First-principles data

Q: What does PET-OMat-S+D3(BJ) (machine-learned potential) give for Ga4Se3S [P3m1]?
A: The lowest ω_opt(Γ) (< 0 if imaginary) is 18.91 cm⁻¹.

Q: What does LDA (VWN)+SOC give for MgPb3 [Pm-3m] (remark: doubtful)?
A: The DOS near EF (about ±0.2 eV) is 0.492 states/eV per atom and the average vF is 6.199 10⁵ m/s.

Task: estimate the DFT (PBEsol) result for ordered Sn0.5Si0.5O2 [I41md].
Answer: elastic stiffness coefficient c13 156.4 GPa, elastic stiffness coefficient c33 569.8 GPa, elastic stiffness coefficient c44 98.14 GPa, νH 0.307, polycrystalline P-wave velocity 7.688 km s⁻¹ and polycrystalline shear wave velocity 4.054 km s⁻¹

Q: What does PBEsol0 give for cubic cesium manganese trifluoride [Pm-3m] (remark: not the ground state)?
A: The magnetic moment per atom is 1.0 μB per atom.

Q: What does DFT (PBE) give for IrMoO5 [Amm2] (+3% biaxial strain parallel to (001))?
A: The length of lattice vector a is 3.888 angstrom, the unit-cell parameter b is 4.054 angstrom, the c lattice constant is 12.32 angstrom, the ρ_calc is 6.296 g/cm3, the mean nearest-neighbour distance is 1.926 angstrom and the shortest O nearest-neighbour distance is 1.781 angstrom.

Q: What does DFT (r2SCAN) give for MoSiC2 [P3m1] (+1.5% biaxial strain in the (0001) plane)?
A: The atomic volume is 12 Å3/atom.

Task: estimate the MACE-MPA-0 (machine-learned potential) result for Pt5InAs [P4/mmm] (+2% biaxial strain in the (100) plane).
Answer: atomic volume 17 Å3/atom

Q: What does PET-MAD-S 1.6 (machine-learned potential) give for BaSnO2S [P4/mmm] (at 5 GPa)?
A: The atomic volume is 17 Å3/atom.

Task: estimate the DFT (PBE) result for LiAgSe [P4/nmm] (+1% biaxial strain parallel to (001)).
Answer: atomic volume 19 Å3/atom

Q: What does DFT (PBEsol) give for Ga3PSb2 [Imm2] (-1.2% biaxial strain parallel to (010))?
A: The lowest ω_opt(Γ) (< 0 if imaginary) is 53.24 cm⁻¹.

Task: estimate the DFT (PBE) result for ordered NaMg0.5Cd0.5 [P63/mmc] (+4.5% strain applied along the [1-100] axis) (remark: without LO-TO splitting).
Answer: highest optical phonon frequency at Γ 205 cm⁻¹

Q: What does AM05 give for wurtzite magnesium selenide?
A: The theoretical direct gap Eg,dir is 2.659 eV.
Experimentally, MgSe (zincblende, F-43m) has a band gap of 4.0 eV.

Q: What does DFT (PBEsol) give for Fe7Co [Im-3m] (-1.2% biaxial strain in the (001) plane) (remark: doubtful)?
A: The strain energy per atom is 3.439 meV/atom.

Q: What does DFT (PBE) give for BaTiO3 [I4/m] (+2% biaxial strain in the (001) plane)?
A: The strain energy per atom is 2.957 meV/atom and the mean in-plane normal stress in the tension-positive convention is 1.633 GPa.

Task: estimate the MEAM (force field) result for hcp iridium (+3% biaxial strain parallel to (11-20)).
Answer: strain energy per atom 56.94 meV/atom and mean in-plane normal stress in the tension-positive convention 20.43 GPa

Task: estimate the DFT (PBE) result for CaMgCl4 [P4/mmm] (remark: without LO-TO splitting).
Answer: highest optical phonon frequency at Γ 257 cm⁻¹

Q: What does DFT (PBEsol) give for an atomically thin sheet of Ga3As3H2 (in the Ga3P3H2 lattice)?
A: The me* is 0.31 m_e.

Task: estimate the hybrid DFT (HSE06) result for ceria (cerium(IV) oxide) [Fm-3m].
Answer: theoretical direct gap Eg,dir 3.572 eV
Experiment gives it a smallest direct gap of 3.37 eV (fluorite, powder, diffuse reflectance).

Task: estimate the r2SCAN+rVV10 result for NbPtS2Se2 [C2/m].
Answer: ρ_calc 6.547 g/cm3, mean nearest-neighbour distance 2.470 angstrom, length of lattice vector a 13.17 angstrom, unit-cell parameter b 3.562 angstrom, c lattice constant 6.116 angstrom and conventional unit-cell parameter β 115.6 degrees

Task: estimate the DFT (PBEsol) result for V2WHfN4 [P3m1].
Answer: DOS near EF (about ±0.4 eV) 0.384 states/eV per atom

Task: estimate the DFT (r2SCAN) result for TaSnS2 [P63/mmc] (+2% biaxial strain in the (0001) plane).
Answer: length of lattice vector a 3.393 angstrom, c lattice constant 17.41 angstrom, ρ_calc 6.961 g/cm3, mean nearest-neighbour distance 2.569 angstrom, shortest S nearest-neighbour distance 2.484 angstrom and longest S–neighbour distance in the first coordination sphere 2.484 angstrom
As measured, unstrained TaSnS2 (P63/mmc) has a = 3.28 Å (powder, X-ray diffraction). As measured, unstrained TaSnS2 (P63/mmc) has a density of 7.31 g/cm³ (density from cell, neutron powder diffraction).

Task: estimate the HSEsol result for CuTe2Cl [P21/c].
Answer: theoretical direct gap Eg,dir 1.318 eV

Q: What does DFT (PBE) give for rutile molybdenum(IV) oxide (remark: doubtful)?
A: The largest single-site spin moment (m_max) is 1.810 Bohr magnetons.

Task: estimate the PET-OMat-S (machine-learned potential) result for TaTi2C2Si [P-6m2].
Answer: atomic volume 12 Å3/atom